Within DFT (PBEsol), ordered Ba0.5Sr0.5Te in No. 123 is found to have a calculated lowest direct bandgap of 1.451 eV.
Within PET-OMat-S (machine-learned potential), the (110) surface of Al4CuAg2 in No. 44 (11.3 Å thick film) is found to have a surface formation energy of 0.64 J/m2.
Within DFT (r2SCAN), a neutral F vacancy (next to 1 Mn) in LaMnF5 in C2/c (28-atom cell) (remark: not the ground state; doubtful) is found to have a calculated widest band gap in the vicinity of the Fermi level of 1.296 eV.
Within PET-OMAD-S (machine-learned potential), ordered BaIn2.5AlGa0.5 in No. 115 is found to have a bulk modulus of 43 GPa.
Within SCAN+rVV10, HfZr2Au in P4/mmm is found to have a N(E) within ~0.4 eV of E_F of 0.818 states/eV per atom.
Neutral Te on the Pd site (Te_{Pd}) in Pd2Te3 in No. 166 (in the tellurium-rich limit, using a cell of 35 atoms) was studied in vdW-DF2 (remark: doubtful: it includes the strain energy of another functional's geometry), where its energy of formation equals 2.21 eV.
Within MACE-MPA-0 (machine-learned potential), BiTeS2O in No. 129 is found to have a modulus of rigidity (Hill average) of 18.18 GPa, a Young's modulus (Voigt–Reuss–Hill average) of 48.84 GPa, an elastic tensor component C11 of 114.1 GPa, an elastic tensor component C12 of 74.62 GPa, an elastic tensor component C13 of 35.02 GPa and an elastic tensor component C33 of 42.08 GPa.
Neutral Zn on the Sr site (Zn_{Sr}) in ZnSrOTe in No. 186 (cell size N_atoms = 32) was studied in evGW0@r2SCAN, where its calculated widest band gap in the vicinity of the Fermi level equals 2.534 eV and its calculated gap between the highest occupied and lowest unoccupied levels equals 2.534 eV.
Within DFT (PBEsol), La6As2S in No. 12 is found to have a transverse sound velocity v_t of the polycrystalline aggregate of 1.866 km s⁻¹ and a θ_D from the mean sound velocity of 202.4 K.
Within PET-OMAD-S (machine-learned potential), the neutral In vacancy (V_{In}) (site 2 of 5) in In12YCa3 in No. 123 (32-atom cell, chemical potentials of the pure elements) is found to have an energy of formation of 1.09 eV.
The (11-20) surface of Al2WV3C2 in No. 156 (5.8 Å thick film) was studied in hybrid DFT (HSE06) (remark: doubtful: it includes the strain energy of another functional's geometry), where its surface formation energy equals 2.97 J/m2.
Within LDA+U, NiCO5 in No. 1 is found to have a maximum spin magnetic moment on a single atom of 1.601 μ_B.
Within DFT (r2SCAN), ordered TaMo0.75W0.25N in No. 107 is found to have a density of 13.96 g/cm^3, a mean nearest-neighbor separation of 2.197 Å, a lattice constant a of 4.360 Å, a cell length c of 15.67 Å, an avg. NN distance (Mo) of 2.191 Å and an avg. NN distance (W) of 2.194 Å.
Within hybrid DFT (HSE06), Al5Ni2Ta in No. 139 is found to have a calculated E_gap of 0.00 eV.
The (10-10) surface of In2AuPd in No. 164 (7.3 Å thick film) was studied in hybrid DFT (HSE06), where its work function equals 3.83 eV.
Within r2SCAN+rVV10, In2AlRhY3Ge2 in No. 40 is found to have a N(E) within ~0.4 eV of E_F of 0.300 states/eV per atom.
P substituting for O (P_{O}) (next to 1 Ge and 2 Zr) in TiZr2GeO8 in No. 65 (site fraction 1/32) was studied in DFT (r2SCAN), where its ΔE_sub equals 7.39 eV.
In5NP2Sb2 in No. 160 was studied in DFT (PBEsol), where its heat of formation equals 0.08 eV atom⁻¹.
Within DFT (PBEsol), Co3Si2Ge2 in Cm is found to have a N(E) within ~0.4 eV of E_F of 0.783 states/eV per atom and a Γ-point frequency of the computational cell's topmost phonon branch of 392.4 cm^-1.
SnAg2Se3 in No. 43 was studied in DFT (PBEsol), where its lattice constant a equals 8.490 Å, its unit-cell parameter b equals 25.67 Å and its cell length c equals 11.81 Å.
Within hybrid DFT (HSE06), Ag substituting for Rh (Ag_{Rh}) in NiRhCa2Ge2 in No. 115 (site fraction 1/4) (remark: doubtful: it includes the strain energy of another functional's geometry) is found to have a ΔE_sub of 1.46 eV.
Within hybrid DFT (HSE06), Zn substituting for Pd (Zn_{Pd}) (site 1 of 5) in AgPd14Nb in No. 123 (site fraction 1/28) is found to have a ΔE_sub of -1.51 eV.
The (11-20) surface of NiAs-type TiSe (10.1 Å thick film) was studied in r2SCAN+SOC, where its N(E) within ~0.2 eV of E_F equals 0.692 states/eV per atom.
Ir5VNb4 in No. 123 was studied in HISS, where its calculated E_gap equals 0.00 eV.
Ru substituting for Si (Ru_{Si}) (site 2 of 2) in SiSe2 in No. 14 (site fraction 1/8) was studied in HISS (remark: doubtful), where its calculated widest band gap in the vicinity of the Fermi level equals 1.237 eV. In the lab, undoped SiSe2 (phase not stated) shows a band gap of 2.4 eV.
WTaN in No. 129 was studied in SevenNet-0 (machine-learned potential), where its modulus of rigidity (Hill average) equals 104.7 GPa, its Young's modulus (Voigt–Reuss–Hill average) equals 281.9 GPa, its elastic tensor component C11 equals 439.7 GPa, its elastic tensor component C12 equals 265.1 GPa, its elastic tensor component C13 equals 242.6 GPa and its elastic tensor component C33 equals 377.8 GPa.
Within DFT (r2SCAN), the (100) surface of LaRuIrP2 in P4/nmm (4.2 Å film) is found to have a mean nearest-neighbor separation of 2.456 Å, a distance between the top and bottom atomic planes of the slab of 2.412 Å and a shortest interatomic distance d_min of 2.276 Å.
Within hybrid DFT (HSE06), the (10-10) surface of Ga2Mn2Ge in No. 164 (3.5 Å thick film) is found to have a N(E) within ~0.2 eV of E_F of 0.317 states/eV per atom, a spin polarisation near the Fermi level of 0.72 % and a maximum spin magnetic moment on a single atom of 3.931 μ_B.
Within hybrid DFT (HSE06), KHO in No. 14 is found to have a V/N of 14.1 Å³/atom. In experiments on it, the volume is 14.04 Å³/atom (diffraction).
Within DFT (r2SCAN), the (010) surface of BiLaO2Se in No. 11 (6.1 Å thick film) is found to have a calculated E_gap of 2.41 eV.
The (001) surface of PbSr2 in No. 62 (10.1 Å thick film) was studied in hybrid DFT (HSE06), where its calculated lowest direct bandgap equals 0.241 eV.
Within hybrid DFT (HSE06), the (010) surface of HgCu2SiSeTe3 in No. 8 (4.3 Å thick film) (remark: doubtful: the cells may differ in a second way, such as a distortion that only some of them made, so their differences needn't come from the stated change) is found to have a calculated lowest direct bandgap of 2.100 eV.